First-principles data

When BAs (F-43m) is measured, the volume is 13.63 Å³/atom (diffraction).
Q: What does PBEsol+D3 give for w-BAs?
A: The volume per atom is 13.4 A^3/atom.

Q: What does r2SCAN+SOC give for BaCu<sub>2</sub> (#191)?
A: The volume per atom is 24.6 A^3/atom.

Task: estimate the PET-OMat-S (machine-learned potential) result for Mn<sub>2</sub>NiPt<sub>9</sub> (#164).
Answer: volume per atom 14.9 A^3/atom

Q: What does PET-OMat-S (machine-learned potential) give for CuRh2Al (Fm-3m)?
A: The volume per atom is 13.3 A^3/atom.